How well do first-principles methods describe Hf2Ni7 (C2/m)?

Formation energy: calculated: r2SCAN -0.429 eV/atom; PBE -0.458 eV/atom | expt.: -396.9 kJ/mol, or -0.4571 eV/atom (formation enthalpy, 298 K, direct synthesis calorimetry)